Calculated properties

crystal, space group, system, method, remark, result, observed
ZrSiC2, P3m1, under biaxial strain of -2% in the (0001) plane, PBEsol, -, out-of-plane strain normal to (0001) 1.236 %, -
LaLuTa2O8, C2, under biaxial strain of +2% in the (001) plane, PBE, -, lattice parameter a 7.245 Å; cell length b 11.44 Å; cell parameter along the c axis 5.146 Å; crystallographic density Dx 8.367 g/cm3; ⟨dNN⟩ 1.981 Å; shortest O–X distance (X in the first shell) 1.875 Å, -
InGa2As3, I-4m2, -, LAK, -, theoretical band gap 1.0 eV, -
Mn3Al2O6, Cm, -, PBE+U, -, lattice parameter a 5.447 Å; cell length b 3.209 Å; cell parameter along the c axis 14.62 Å; β (conventional cell) 96.70 deg, -
Fe3Co2Ni, P4/mmm, -, PBE, -, net spin moment 2.1 μB per atom, -
LaScH6, R-3m, -, PBE, -, E_f -0.4 eV atom⁻¹, -
Na2PbGeS4, C2/m, -, LAK, -, "near-Fermi-level density of states (DOS, window half-width ≈ 0.2 eV) 0.070 states/eV per atom", -
chromium(II) iodide, P2_1, under biaxial strain of +4.5% in the (010) plane, PBE+D3(BJ), -, mean atomic volume 33 A^3/atom, unstrained CrI2 (Cmc21): volume 33.43 Å³/atom (diffraction)
TiTaC2, P2/m, -, LAK, -, "near-Fermi-level density of states (DOS, window half-width ≈ 0.4 eV) 0.267 states/eV per atom", -
Nb3Mo3C4, P4mm, -1.6% biaxial strain in the (001) plane, r2SCAN, -, out-of-plane strain normal to (001) 1.026 %, -
GeZr2O6, I4/mmm, -, PBEsol, doubtful, "near-Fermi-level density of states (DOS, window half-width ≈ 0.2 eV) 0.017 states/eV per atom", -
SrHfO3, P4/mbm, -3% biaxial strain in the (110) plane, PET-OMAD-S (machine-learned potential), -, energy relative to the unstrained structure 31.73 meV per atom; mean in-plane stress σ∥ (positive = tensile) -13.26 GPa, -
berlinite (aluminum phosphate), -, -, r2SCAN, -, lattice parameter a 4.951 Å; cell parameter along the c axis 10.97 Å; crystallographic density Dx 2.609 g/cm3; ⟨dNN⟩ 1.560 Å, "a = 4.942 Å (berlinite, 298 K, X-ray diffraction), density 2.566 g/cm³ (trigonal, 293 K)"
tin dioxide, P6_222, -, LDA, -, crystallographic density Dx 3.759 g/cm3; ⟨dNN⟩ 1.920 Å; lattice parameter a 5.928 Å; cell parameter along the c axis 6.564 Å; average of the 4 shortest interatomic distances from the Sn site 1.920 Å, SnO2 (P42/mnm): density 6.95 g/cm³ (298 K)
MgSnGe2N4, Cm, -, PET-MAD-S 1.6 (machine-learned potential), -, E_f -0.2 eV atom⁻¹, -
Li2PbNP, P4/mmm, -, PBE, -, mean atomic volume 16 A^3/atom, -
Ga6SSe2Te6, -, 2D sheet, PBE+D3(BJ), doubtful, work function Φ 4.9 eV, -
YMo4N5, P4/mmm, -, PET-OMAD-S (machine-learned potential), -, bulk modulus B 127 GPa, -
Fe3NiB2, Fmm2, -, PBEsol, -, lattice parameter a 4.179 Å; cell length b 7.062 Å; cell parameter along the c axis 7.116 Å; crystallographic density Dx 7.840 g/cm3; ⟨dNN⟩ 2.125 Å; shortest Ni–X distance (X in the first shell) 2.136 Å, -
Ba3ZrPb2O9, P-3m1, -, PW91, -, theoretical lowest direct bandgap 0.836 eV, -
ordered CuIn0.5Ga0.5O2, P-3m1, under biaxial strain of +2.4% in the (0001) plane, PBE, without LO-TO splitting, highest phonon wavenumber at q = 0 (without LO–TO splitting) 683 1/cm, -
ordered Ge0.75Si0.25O2, Cmmm, under biaxial strain of +0.5% in the (001) plane, r2SCAN, -, mean atomic volume 9 A^3/atom, -
silica, Cc, -, PBEsol, -, mean atomic volume 16 A^3/atom, volume 14.74 Å³/atom (diffraction)
Re2O4Cl5, P1, under biaxial strain of -0.75% in the (001) plane, PBEsol, -, largest local magnetic moment (spin contribution) 0.718 μB, -